First-principles data

* NaCaBi (space group F-43m): HSE06 calculated band gap 1.6 eV
* S5O4 (space group No. 82): rev-vdW-DF2 density 2.45 g/cm³, energy above competing phases 144 meV/atom
* K4BaU3O12 (space group Im-3m): HSE06 calculated band gap 3.9 eV
* TiCu (space group No. 51): PBE largest atomic moment 0.52 μB, magnetisation 0.30 T, size of the spin polarisation at Fermi level 41 %, lead of parallel spins over the best other order 5.9 meV per magnetic atom
* GaI3 (space group No. 23): r²SCAN+D4 formation energy -0.5 eV per atom [measured: GaI3 (orthorhombic): formation enthalpy = -238.9 kJ/mol, or -0.619 eV/atom]
* CsMn4As3 (space group No. 123): r²SCAN+rVV10 formation energy -0.6 eV per atom
* La2ZrO5 (space group No. 12): PBE formation energy -3.5 eV per atom
* PbAuF8 (space group C2/m): PBE largest atomic moment 0.37 μB, magnetisation 0.00 T, lead of parallel spins over the best other order -22 meV per magnetic atom
* TiCuAl (space group No. 38), treated as non-magnetic: r2SCAN formation energy -0.3 eV per atom
* LaPt2Tl (space group P63/mmc): r2SCAN net magnetic moment 0.0 μB per atom
* YTh2S4 (space group No. 123): r2SCAN shear modulus 45 GPa, Young's modulus 116 GPa
* NiFe2VO6 (space group No. 7): r2SCAN density 5.35 g/cm³, energy above competing phases 57 meV/atom, cohesive energy 5.41 eV/atom
* LuCu2BS4 (space group No. 121): r2SCAN volume 16 Å³ per atom
* Cs4Sn5 (space group I4mm): r2SCAN formation energy -0.3 eV per atom
* La2Co3Si5 (space group No. 72), treated as non-magnetic: r2SCAN formation energy -0.6 eV per atom
* Th2NbN3 (space group No. 71): r2SCAN volume 16 Å³ per atom
* ThUC2 (space group I41/amd): r2SCAN formation energy -0.3 eV per atom
* Rb2AuBi (space group No. 63): r²SCAN+rVV10 bulk modulus 17 GPa
* Na3MgAsS (space group No. 11): r²SCAN+rVV10 volume 21 Å³ per atom
* KCr3Se3S2 (space group P21/m): PBE volume 21 Å³ per atom
* Ti2FeRuB2 (space group Pmn21): PBEsol largest atomic moment 0.91 μB, magnetisation 0.00 T, size of the spin polarisation at Fermi level 0.0 %, lead of parallel spins over the best other order -7 meV per magnetic atom
* Sc2Al3Si2 (space group No. 12): PBE formation energy -0.5 eV per atom
* PbFeU6O16 (space group No. 71): r²SCAN+U+rVV10 density 10.37 g/cm³, energy above competing phases 4 meV/atom, states at Fermi level 0.31 per eV per atom
* Ca2TiGeO6 (space group No. 14): HSE06 volume 11 Å³ per atom
* LaP2 (space group Pnma): r2SCAN volume 23 Å³ per atom [measured: LaP2 (Cc): volume = 22.77 Å³/atom (diffraction)]
* TlPd2Se3 (space group No. 164): r²SCAN+rVV10 density 8.04 g/cm³, energy above competing phases -49 meV/atom, cohesive energy 3.67 eV/atom
* Cs7Fe4As4I5 (space group No. 123): r2SCAN density 4.93 g/cm³, energy above competing phases 62 meV/atom, cohesive energy 3.09 eV/atom, states at Fermi level 0.20 per eV per atom
* CsPSO6 (space group No. 11), temperature: 300: Boltzmann equation in r²SCAN+rVV10 mean lattice thermal conductivity at 300 K by the Boltzmann equation in r2SCAN 2.41 W/(m K)
* LiScGe (space group No. 186): r2SCAN volume 17 Å³ per atom
* Rb2NiP2 (space group Pnma): r2SCAN formation energy -0.5 eV per atom
* HfSe2S3 (space group No. 63): HSE06 calculated band gap 0.2 eV
* Ti4GaAs (space group No. 97): r2SCAN formation energy -0.6 eV per atom